Simulation summary

r2SCAN meta-GGA run on ordered Pd₂Si₀.₅Ge₀.₅ (Imma) finished: atomic volume = 15.0 Å^3/atom
DFT (PBEsol) run on Cs₂Cd₃Zr₂S₈ (P1̄) finished: atomic volume = 28.3 Å^3/atom
r2SCAN+D3(BJ) run on In₃GaTe₂S₂ (Cm) finished: atomic volume = 30.6 Å^3/atom
MACE-MPA-0 (machine-learned potential) run on barium disilicide (P6/mmm), under uniaxial strain of -0.5% in the [112̄0] direction finished: atomic volume = 25.6 Å^3/atom [measured: unstrained BaSi2 (P6/mmm): volume = 26.87 Å³/atom (diffraction)]